Within DFT-r2SCAN, the Mg-Y-Ni compound MgY$_{2}$Ni (space group Cmmm) is found to have a lattice parameter along the a axis of 4.859 Å, a unit-cell parameter b of 4.853 Å, a unit cell dimension c of 7.986 Å, a density of 4.599 g/cm³, a mean nearest-neighbor separation of 3.035 Å and a mean interatomic distance between nickel and its 8 nearest neighbouring atoms of 2.914 Å. In experiments on unstrained YAlO3 (Pnma), the refractive index is 1.95 (298 K, Ce-activated). Within HSE06+BSE, yttrium monoaluminate (YAlO$_{3}$) (space group P3m1) ((0001)-plane biaxial strain: -3%) is found to have an index of refraction n at a wavelength of 589 nm accounting for electron-hole attraction of 1.992. Al$_{4}$NP$_{2}$As (space group Pm) was studied in DFT-r2SCAN, where its avg. 1NN shell distance (Al site) equals 2.231 Å. Within DFT-PBEsol, GaAl$_{3}$P$_{2}$Sb$_{2}$ (space group P-4m2) (+2% uniaxial deformation along [001], cell otherwise fixed) is found to have a strain energy E$_{s}$ of 2.835 meV atom⁻¹ and a σ (uniaxial, tension positive) of 1.859 GPa. the Sc-Ag-Al compound ScAg$_{4}$Al (space group F-43m) was studied in DFT-PBEsol, where its bulk modulus B equals 108 GPa. the Ti-Au-Pd compound Ti$_{6}$AuPd (space group Pm-3) was studied in SCAN+rVV10, where its cell volume per atom equals 16 Å³/atom. Measurements on unstrained Cu3AsS4 (Pmn21) find a band gap of 1.28 eV (powder, diffuse reflectance absorption edge). Within WC, Cu$_{3}$AsS$_{4}$ (space group P-43m) (uniaxial strain ε = -2% along [110]) is found to have a calculated energy gap of 0.0 eV. RbLiZnS$_{2}$ (rubidium lithium zinc sulfide) (space group C2/c) ((100)-plane biaxial strain: +1.5%) was studied in HISS, where its calculated direct gap E$_{g}$,dir equals 4.196 eV.